Calculated properties

PET-OMat-S (machine-learned potential) gives YMnIn (C2/m) a bulk modulus K of 72 GPa.
PBEsol gives TaCu (P4/nmm) a bulk modulus K of 189 GPa.
PBEsol predicts that KInBr3 (R-3) has a bulk modulus K of 17 GPa.
rev-vdW-DF2 predicts that KSbCl4 (C2/m) has a bulk modulus K of 16 GPa.
PET-OMat-S (machine-learned potential) predicts that ZrCu2Sn (P63/mmc) has a bulk modulus K of 115 GPa.
MACE-MPA-0 (machine-learned potential) predicts that RhCoInAl (F-43m) has a bulk modulus K of 157 GPa.
MACE-MPA-0 (machine-learned potential) predicts that Hf4CdC2As (P-6m2) has a bulk modulus K of 128 GPa.
HSE06 gives Zr3TiC2Sn2 (P3m1) a bulk modulus K of 141 GPa.
PET-OMat-S (machine-learned potential) predicts that CrNi5 (Cmmm) has a bulk modulus K of 191 GPa.
r2SCAN predicts that AgTaF6 (P42/mcm) has a bulk modulus K of 41 GPa.
MACE-MPA-0 (machine-learned potential) predicts that CoRh3Bi4P4 (P1) has a bulk modulus K of 97 GPa.
PET-OMAD-S (machine-learned potential) predicts that Hf5Sb4 (I4/m) has a bulk modulus K of 56 GPa.
PET-OMat-S (machine-learned potential) predicts that HfCr4In3 (P4/mmm) has a bulk modulus K of 72 GPa.
SevenNet-l3i5 (machine-learned potential) predicts that Ca2Pb4Se3S3 (P2/m) has a bulk modulus K of 50 GPa.
SevenNet-0 (machine-learned potential) predicts that Co3CuIn2 (P3m1) has a bulk modulus K of 144 GPa.
PBEsol predicts that Ga2O6BrCl (R3m) has a bulk modulus K of 17 GPa.
MACE-MPA-0 (machine-learned potential) gives Ca2Ag2MnNi7 (Pm) a bulk modulus K of 97 GPa.
SevenNet-l3i5 (machine-learned potential) gives HfZr4C4As (I4/mmm) a bulk modulus K of 192 GPa.
MACE-MPA-0 (machine-learned potential) predicts that CoNi2Zn (P4mm) has a bulk modulus K of 174 GPa.
PBEsol gives MnPt3Ni4 (P4/mmm) (remark: not the ground state) a bulk modulus K of 214 GPa.
PBEsol predicts that wurtzite MgS (P63mc) (started as wurtzite) has a bulk modulus K of 58 GPa. As measured, MgS (Fm-3m) has a bulk modulus of 78.9 GPa.
EAM (force field) predicts that Ag5Cu3 (I4mm) has a bulk modulus K of 115 GPa.
CHGNet 0.3.0 (machine-learned potential) predicts that Gd2Ti2O7 (C2/m) has a bulk modulus K of 104 GPa. When Gd2Ti2O7 (Fd-3m) is measured, the bulk modulus is 176 GPa (high-pressure X-ray diffraction).
HSE06 predicts that MgMn2SSe2 (Imm2) (remark: not the ground state) has a bulk modulus K of 54 GPa.